DFT (r2SCAN) predicts that ordered Na0.5Li1.5SnO3 [P1, no. 1] has a mean separation ⟨d⟩ between lithium and its 5 closest neighbors of 2.180 Å.
DFT (PBEsol) gives In3Co2Ni [P4/mmm, no. 123] a compression modulus of 145 GPa.
DD-RSH-CAM gives AlAgS2 [R-3m, no. 166] a calculated E_g of 3.10 eV. In the lab, AlAgS2 (I-42d) shows a band gap of 3.19 eV (the energy of the direct band-edge exciton, at 300 K, by thermoreflectance spectroscopy, on a single crystal).
MACE-MPA-0 (machine-learned potential) predicts that VTi2Si2 [P4/mbm, no. 127] (uniaxial strain ε = +1% along [110]) has a strain energy per atom of 1.064 meV per atom and a stress along the uniaxial loading direction (positive for tension) of 2.322 GPa.
DFT (r2SCAN) gives CuPt-ordered InAlP2 [R3m] (at 6 GPa) a mean atomic volume of 21.5 A^3/atom.
DFT (r2SCAN) gives Zn4SnGeO8 [F-43m] (remark: doubtful) a harmonic average of the effective mass of holes over crystal directions of 2.356 m0.
DFT (PBEsol) gives SnGe2C [R3m] a calculated E_g of 0.00 eV.
rVV10 gives ordered SnS0.5Se0.5Te [P3m1, no. 156] (biaxially strained by -2% in the (0001) plane) (remark: without LO-TO splitting) a highest phonon wavenumber at q = 0 (without LO–TO splitting) of 244 cm⁻¹.
DFT (r2SCAN) gives PNO [I212121, no. 24] ([100] axis strained by +1.6%, remaining dimensions unchanged) a strain energy per atom of 1.305 meV per atom and a stress along the uniaxial loading direction (positive for tension) of 2.122 GPa.
hybrid DFT (HSE06) gives ScBaGeF [P4/nmm, no. 129] (lattice fixed to that of BaAlGeF) (remark: doubtful) a calculated direct band gap of 0.502 eV.
hybrid DFT (HSE06) gives SrSnSO6 [P312] an E_f of -1.62 eV/atom.
MS-B86bl predicts that PbMn4Nb [F-43m, no. 216] has a N(E) within ~0.2 eV of E_F of 1.184 states/eV per atom, a spin polarisation near the Fermi level of 21.95 % and a largest atomic spin magnetic moment of 1.691 μ_B.
PBEsol+D3(BJ) gives Hg2AgBSe3S [Pmn21, no. 31] (remark: doubtful: it includes the strain energy of another functional's geometry) an E_f of -0.15 eV/atom.
DFT (PBEsol) predicts that zinc-blende InP [F-43m] has a mean atomic volume of 25.4 A^3/atom. Measurements on it find a volume of 25.03 Å³/atom (diffraction).
DFT (PBEsol) gives K4SSe [R-3m] a highest Gamma-point phonon wavenumber of the calculated cell of 182.5 cm⁻¹.
r²SCAN+rVV10 predicts that VFeO4 [F222, no. 22] has a N(E) within ~0.4 eV of E_F of 0.157 states/eV per atom and a largest atomic spin magnetic moment of 3.797 μ_B. In experiments on VFeO4 (P-1), the ordered moment is 4.51 μB (for Fe, the largest of three sites, along the ellipse's major axis, at 2 K, by neutron diffraction).
DFT (r2SCAN) predicts that TaScC2 [R-3m, no. 166] has an electrical resistivity at 300 K of 18.5 μΩ cm.
DFT (PBEsol) gives ordered Mg0.2Zn0.8Se0.2Te0.8 [Imm2, no. 44] an E_f of -0.51 eV/atom.
DFT (PBEsol) gives KAsTe2 [R3m, no. 160] a compression modulus of 33 GPa.
hybrid DFT (HSE06) predicts that Al4CdO7 [C2/c, no. 15] has a calculated E_g of 4.91 eV.
WC gives GaAl2As2Sb [I-4m2] (+2.25% uniaxial strain along [100]) a calculated direct band gap of 0.749 eV.
PET-OMat-S (machine-learned potential) gives Ni3Zn3Ge [R-3m] a polycrystalline shear modulus in the Voigt-Reuss-Hill approximation of 39.15 GPa, a Young's modulus (Voigt–Reuss–Hill average) of 106.6 GPa, a C11 of 219.9 GPa, a C12 of 106.3 GPa, a C13 of 71.07 GPa and a C33 of 222.0 GPa.
evGW@r²SCAN gives ordered CdSiAs0.5P1.5 [C2, no. 5] a calculated direct band gap of 1.858 eV.
DFT (r2SCAN) gives KBrF2 [R-3m, no. 166] an E_f of -1.93 eV/atom.